At the MS-B86bl level, MgCdZn2Se4 in Pmm2 shows a calculated widest band gap in the vicinity of the Fermi level of 1.661 eV and a calculated ε(lowest unoccupied) − ε(highest occupied) of 1.661 eV.
According to HSE, a neutral As vacancy (V_As) (site 7 of 8) in ordered In₀.₃₇₅Ga₀.₆₂₅As in P1 (32-atom cell) has a calculated widest band gap in the vicinity of the Fermi level of 0.425 eV and a calculated ε(lowest unoccupied) − ε(highest occupied) of 0.000 eV.
At the HSE level, CuAuF5 in C2/c shows a calculated widest band gap in the vicinity of the Fermi level of 3.639 eV, a calculated ε(lowest unoccupied) − ε(highest occupied) of 3.639 eV and a maximum local spin moment of 0.836 Bohr magnetons.
According to r2SCAN+SOC, a La substitutional on Sr (La_Sr) in LiSr₄B₃N₆ in Im3̄m (1 in 16) has a calculated widest band gap in the vicinity of the Fermi level of 2.584 eV and a calculated ε(lowest unoccupied) − ε(highest occupied) of 0.000 eV.
According to HSE, a neutral Cd vacancy (V_Cd) (next to 1 Se and 3 Te) in ordered CdSe₀.₅Te₀.₅ in P3m1 (36-atom cell) (remark: doubtful: the run may have ended in a false, metastable or unconverged electronic or spin state) has a calculated widest band gap in the vicinity of the Fermi level of 1.064 eV and a calculated ε(lowest unoccupied) − ε(highest occupied) of 0.000 eV.
At the MS1 level, V substituting for Sn in ilmenite CdSnO3 in R-3 (1 in 8) shows a calculated widest band gap in the vicinity of the Fermi level of 1.590 eV and a calculated ε(lowest unoccupied) − ε(highest occupied) of 0.203 eV. As measured, undoped CdSnO3 (ilmenite, R-3) has a band gap of 3.07 eV.
According to HSE, InGa7Sb8 in Cm has a calculated widest band gap in the vicinity of the Fermi level of 0.454 eV and a calculated ε(lowest unoccupied) − ε(highest occupied) of 0.454 eV.
At the HSE level, Be substituting for Al in ZnAl2O4 spinel in Fd-3m (1 in 8) shows a calculated widest band gap in the vicinity of the Fermi level of 5.427 eV, a calculated ε(lowest unoccupied) − ε(highest occupied) of 0.000 eV, a total magnetization of the cell of 1 Bohr magnetons and a maximum local spin moment of 0.175 Bohr magnetons.
At the B3PW91 level, an Ir substitutional on Ga (Ir_Ga) in gallium monosulfide (GaS) in R3̄m (1 in 14) shows a calculated widest band gap in the vicinity of the Fermi level of 1.814 eV, a calculated ε(lowest unoccupied) − ε(highest occupied) of 1.814 eV, a total magnetization of the cell of 2 Bohr magnetons and a maximum local spin moment of 1.095 Bohr magnetons. As measured, GaS (3-layer polytype, R-3m) has a band gap of 2.55 eV (film, room-temperature photoluminescence).
According to HSE06+D3(BJ), epsilon-indium(II) selenide has a calculated widest band gap in the vicinity of the Fermi level of 1.169 eV and a calculated ε(lowest unoccupied) − ε(highest occupied) of 1.169 eV. As measured, it has a band gap of 1.31 eV (4 K, near-band-edge photoluminescence peak).
According to HSE12, a Pd substitutional on P (Pd_P) (site 1 of 4) in beta-zinc diphosphide in P2₁/c (1 in 32) has a calculated widest band gap in the vicinity of the Fermi level of 1.072 eV, a calculated ε(lowest unoccupied) − ε(highest occupied) of 1.072 eV, a total magnetization of the cell of 1 Bohr magnetons and a maximum local spin moment of 0.220 Bohr magnetons. Measurements on undoped ZnP2 (beta, monoclinic, P21/c) find a band gap of 1.6 eV (exciton optical spectroscopy).
At the HSE level, CuTi₂O₅ in C2/c shows a calculated widest band gap in the vicinity of the Fermi level of 3.474 eV, a calculated ε(lowest unoccupied) − ε(highest occupied) of 3.474 eV and a maximum local spin moment of 0.765 Bohr magnetons.
According to LDA, an As substitutional on C (As_C) (site 2 of 2) in Y₂C₃N₆ in C2/m (1 in 9) (remark: doubtful) has a calculated widest band gap in the vicinity of the Fermi level of 1.093 eV.
At the mTASK level, an Al substitutional on Sn (Al_Sn) (next to 3 S and 3 Te) in Pb₃Sn₂S₂Te₃ in Cm (1 in 6) shows a calculated widest band gap in the vicinity of the Fermi level of 0.931 eV and a calculated ε(lowest unoccupied) − ε(highest occupied) of 0.000 eV.
According to DD-RSH-CAM, neutral As on the Al site (As_Al) (next to 4 As) in In₃Al₂P₂As₃ in Imm2 (30-atom cell) has a calculated widest band gap in the vicinity of the Fermi level of 0.579 eV and a calculated ε(lowest unoccupied) − ε(highest occupied) of 0.579 eV.
According to GGA-PBEsol, Hf₃SnO₈ in P2 has a calculated widest band gap in the vicinity of the Fermi level of 3.748 eV and a calculated ε(lowest unoccupied) − ε(highest occupied) of 3.748 eV.
At the HSE level, a P substitutional on As (P_As) in Ag₂VAsO₆ in P1̄ (1 in 4) shows a calculated widest band gap in the vicinity of the Fermi level of 2.961 eV and a calculated ε(lowest unoccupied) − ε(highest occupied) of 2.961 eV.
According to mBJ, Ga substituting for Zn in PdZnF6 in R-3 (1 in 4) has a calculated widest band gap in the vicinity of the Fermi level of 1.765 eV and a calculated ε(lowest unoccupied) − ε(highest occupied) of 0.000 eV.
At the r²SCAN level, a neutral Li interstitial (Liᵢ) in elemental selenium (Se) in P2₁2₁2₁ (32-atom cell) shows a calculated widest band gap in the vicinity of the Fermi level of 0.436 eV and a calculated ε(lowest unoccupied) − ε(highest occupied) of 0.436 eV. In experiments on undoped Se (P3121), the band gap is 1.74 eV.
At the r2SCAN+rVV10 level, a neutral O vacancy (V_O) in SnZrO₃ in R3̄ (40-atom cell) shows a calculated widest band gap in the vicinity of the Fermi level of 1.189 eV and a calculated ε(lowest unoccupied) − ε(highest occupied) of 1.132 eV.
According to r²SCAN, a Te substitutional on S (Te_S) (site 2 of 2) in Ag₂B₂S₃Se in C2 (1 in 12) has a calculated widest band gap in the vicinity of the Fermi level of 1.919 eV and a calculated ε(lowest unoccupied) − ε(highest occupied) of 1.919 eV.
At the EV93 level, a Co substitutional on Nb (Co_Nb) in potassium metaniobate (KNbO₃) in P4mm (16.7% Co) (remark: doubtful) shows a calculated widest band gap in the vicinity of the Fermi level of 0.669 eV.
At the HSE level, a N substitutional on O (N_O) (site 7 of 7) in CsHS₂O₇ in P1̄ (1 in 28) shows a calculated widest band gap in the vicinity of the Fermi level of 4.444 eV, a calculated ε(lowest unoccupied) − ε(highest occupied) of 2.997 eV, a total magnetization of the cell of 1 Bohr magnetons and a maximum local spin moment of 0.554 Bohr magnetons.
At the r2SCAN+rVV10 level, a neutral Sb-on-Sc antisite in Sc2GeSb2Te7 in P-3m1 (36-atom cell) shows a calculated widest band gap in the vicinity of the Fermi level of 0.208 eV and a calculated ε(lowest unoccupied) − ε(highest occupied) of 0.208 eV.
At the r2SCANh level, V substituting for Sn in BaAu2SnS4 in C2221 (1 in 4) shows a calculated widest band gap in the vicinity of the Fermi level of 1.230 eV, a calculated ε(lowest unoccupied) − ε(highest occupied) of 1.230 eV, a total magnetization of the cell of 1 Bohr magnetons and a maximum local spin moment of 1.052 Bohr magnetons.
According to GGA-PBEsol, Pb substituting for Al in K3AlO3 in C2/m (1 in 4) has a calculated widest band gap in the vicinity of the Fermi level of 1.956 eV and a calculated ε(lowest unoccupied) − ε(highest occupied) of 0.282 eV.
According to r2SCANh, a S substitutional on Se (S_Se) in La₂OSe₂ in Ibam (1 in 12) has a calculated widest band gap in the vicinity of the Fermi level of 1.589 eV and a calculated ε(lowest unoccupied) − ε(highest occupied) of 1.589 eV.
According to GGA-PBEsol, CsHgBiF₆ in P312 has a calculated widest band gap in the vicinity of the Fermi level of 3.395 eV and a calculated ε(lowest unoccupied) − ε(highest occupied) of 3.395 eV.
At the r2SCAN0 level, zinc orthosilicate (Zn₂SiO₄) in I4̄2d shows a calculated widest band gap in the vicinity of the Fermi level of 5.813 eV and a calculated ε(lowest unoccupied) − ε(highest occupied) of 5.813 eV. Measurements on Zn2SiO4 (willemite, R-3) find a band gap of 5.4 eV.
According to M06-2X, Hg substituting for Ga (site 2 of 2) in CaGa4O7 in C2/c (1 in 8) (remark: doubtful) has a calculated widest band gap in the vicinity of the Fermi level of 4.521 eV.
According to HISS, MgAu₂F₈ in P2₁/c has a calculated widest band gap in the vicinity of the Fermi level of 5.584 eV and a calculated ε(lowest unoccupied) − ε(highest occupied) of 5.584 eV.
According to HISS, Sr₂NiPoO₆ in C2/m has a calculated widest band gap in the vicinity of the Fermi level of 0.408 eV and a calculated ε(lowest unoccupied) − ε(highest occupied) of 0.408 eV.